Computed values

rock-salt ScN, under 6 GPa pressure | DFT (PBE) | volume per atom 11.2 Å³/atom [measured: ScN (Fm-3m) at ambient pressure: volume = 11.39 Å³/atom (diffraction)]
B2 TaMo | PET-OMat-S (machine-learned potential) | volume per atom 16.8 Å³/atom
LaOCl (space group P4/nmm, No. 129), under 4.5 GPa pressure | r2SCAN+D4 | volume per atom 18.4 Å³/atom [measured: LaOCl (P4/nmm) at ambient pressure: volume = 19.47 Å³/atom (293 K, diffraction)]
TiWRuAg (space group P4mm) | r2SCAN+SOC | volume per atom 15.9 Å³/atom
rock-salt NaF (space group Fm-3m), -1% uniaxial strain along [110] | DFT (PBEsol) | volume per atom 12.4 Å³/atom [measured: unstrained NaF (Fm-3m): volume = 12.49 Å³/atom (341 K, diffraction)]
delafossite CuAlO2 (space group R-3m, No. 166), under biaxial strain of -2% in the (0001) plane | DFT-LDA | volume per atom 9.3 Å³/atom [measured: unstrained CuAlO2 (R-3m): volume = 10.04 Å³/atom (diffraction)]
Nb2MoCN2 (space group P3m1, No. 156) | PET-MAD-S 1.6 (machine-learned potential) | volume per atom 10.8 Å³/atom
SrZn2Sb2 (space group P-3m1, No. 164) | PET-OMAD-S (machine-learned potential) | volume per atom 26.3 Å³/atom [measured: volume = 27.06 Å³/atom (diffraction)]